Calculated properties

With DD-PBE0, we obtain for F at the N position in zinc-blende GaN in F-43m, No. 216 (1 out of 16) a computed maximum gap around the Fermi energy of 2.180 eV and a computed energy gap between occupied and unoccupied states of 2.180 eV. Measurements on undoped GaN (zincblende, F-43m) find a band gap of 3.3 eV (0 K).
Calculations on AlAgS₂ in P3m1, No. 156 with DSH yield a computed maximum gap around the Fermi energy of 3.099 eV and a computed energy gap between occupied and unoccupied states of 3.099 eV. In the lab, AlAgS2 (chalcopyrite, I-42d) shows a band gap of 3.13 eV.
With r2SCAN+rVV10, we obtain for a neutral O-site vacancy (site 7 of 8) in TiGeO₄ in Cm, No. 8 (calculated in a cell of 36 atoms) a computed maximum gap around the Fermi energy of 2.072 eV and a computed energy gap between occupied and unoccupied states of 2.072 eV.
Calculations on Sn at the Nb position in ilmenite-type NbLiO₃ in R-3, No. 148 (1 out of 8) with AM05 yield a computed maximum gap around the Fermi energy of 3.650 eV and a computed energy gap between occupied and unoccupied states of 0.000 eV. Experiment gives undoped NbLiO3 (R3c) a band gap of 3.9 eV.
With GGA-PBEsol, we obtain for a neutral P-on-Al antisite defect (next to 2 P and 2 Sb) in AlIn₂PSb₂ in Cm, No. 8 (calculated in a cell of 36 atoms) a computed maximum gap around the Fermi energy of 0.266 eV and a computed energy gap between occupied and unoccupied states of 0.266 eV.
Calculations on N at the O position (site 2 of 2) in CuAsO₄ in C2/c, No. 15 (12.5% N doping) with LC-ωPBE (remark: doubtful) yield a computed maximum gap around the Fermi energy of 7.620 eV.
With optB86b-vdW, we obtain for ZnWO4 in P2/c a computed maximum gap around the Fermi energy of 2.916 eV and a computed energy gap between occupied and unoccupied states of 2.916 eV.
With r²SCAN, we obtain for Si substituting for Sn in La2Sn2O7 in Fd-3m (1 in 8) a computed maximum gap around the Fermi energy of 3.385 eV and a computed energy gap between occupied and unoccupied states of 3.385 eV. As measured, undoped La2Sn2O7 (cubic, Fd-3m) has an optical gap of 3.93 eV (hydrothermal powder, 13 nm crystallites, from absorption edge, UV-vis diffuse reflectance).
With HSE, we obtain for chalcopyrite MgSiAs₂ in I-42d, No. 122 a computed maximum gap around the Fermi energy of 1.839 eV and a computed energy gap between occupied and unoccupied states of 1.839 eV. As measured, it has an optical gap of 1.83 eV (at an unstated temperature).
Calculations on TaVO₄ in I4₁md, No. 109 with r²SCAN yield a computed maximum gap around the Fermi energy of 0.473 eV and a computed energy gap between occupied and unoccupied states of 0.473 eV.
Calculations on a neutral K-site vacancy (site 2 of 3) in AlK₃O₃ in C2/m, No. 12 (calculated in a cell of 28 atoms) with r²SCAN yield a computed maximum gap around the Fermi energy of 3.569 eV and a computed energy gap between occupied and unoccupied states of 0.000 eV.
With r2SCAN+D4, we obtain for a substitutional Cd dopant (site 1 of 2) in S in P3₂21, No. 154 (3.7% Cd doping) a computed maximum gap around the Fermi energy of 1.546 eV and a computed energy gap between occupied and unoccupied states of 1.546 eV. In the lab, undoped S (native sulfur, Fddd) shows a band gap of 2.6 eV (approximate).
With r²SCAN, we obtain for a neutral N vacancy (site 2 of 2) in Sc5GaN6 in C2/m (36-atom cell) a computed maximum gap around the Fermi energy of 0.289 eV and a computed energy gap between occupied and unoccupied states of 0.000 eV.
With HISS, we obtain for a neutral Ga-site vacancy in GaI₂ in C2/m, No. 12 (calculated in a cell of 24 atoms) a computed maximum gap around the Fermi energy of 1.698 eV and a maximum spin magnetic moment on a single atom of 0.175 μ_B.
Calculations on AuFrSe in Cmcm, No. 63 with GGA-PBEsol yield a computed maximum gap around the Fermi energy of 1.456 eV and a computed energy gap between occupied and unoccupied states of 1.456 eV.
Calculations on Ga at the Mg position (site 1 of 2) in high-pressure clinoenstatite (MgSiO₃) (1 out of 12) with r²SCAN yield a computed maximum gap around the Fermi energy of 3.787 eV and a computed energy gap between occupied and unoccupied states of 0.738 eV. Experiment gives undoped MgSiO3 (enstatite, Pbca) a band gap of 8.8 eV (300 K, normal-incidence specular reflectance).
Calculations on Y₂I₂Cl in C2/m, No. 12 with DFT-LDA yield a computed maximum gap around the Fermi energy of 0.417 eV and a computed energy gap between occupied and unoccupied states of 0.417 eV.
With GGA-PBEsol, we obtain for Al₃BP₂As₂ in R3m, No. 160 a computed maximum gap around the Fermi energy of 0.627 eV and a computed energy gap between occupied and unoccupied states of 0.627 eV.
Calculations on NbGaO₄ in C2/m, No. 12 with r2SCAN0 yield a computed maximum gap around the Fermi energy of 6.340 eV and a computed energy gap between occupied and unoccupied states of 6.340 eV.
Calculations on TlCsO₂ in R-3m, No. 166 with mBEEF yield a computed maximum gap around the Fermi energy of 1.381 eV and a computed energy gap between occupied and unoccupied states of 1.381 eV.
With HSE06+D3, we obtain for Cd substituting for Zn in BeZnI4 in I222 (1 in 8) a computed maximum gap around the Fermi energy of 4.310 eV and a computed energy gap between occupied and unoccupied states of 4.310 eV.
Calculations on NaYSSe in R3m with HISS yield a computed maximum gap around the Fermi energy of 3.286 eV and a computed energy gap between occupied and unoccupied states of 3.286 eV.
With B3LYP, we obtain for P substituting for Sb (site 2 of 3) in Al6AsSb5 in C2 (1 in 20) a computed maximum gap around the Fermi energy of 2.273 eV and a computed energy gap between occupied and unoccupied states of 2.273 eV.
Calculations on a neutral As-on-Al antisite defect (site 2 of 8) in Al₈PAs₅Sb₂ in Pm, No. 6 (calculated in a cell of 48 atoms) with r²SCAN yield a computed maximum gap around the Fermi energy of 0.662 eV and a computed energy gap between occupied and unoccupied states of 0.662 eV.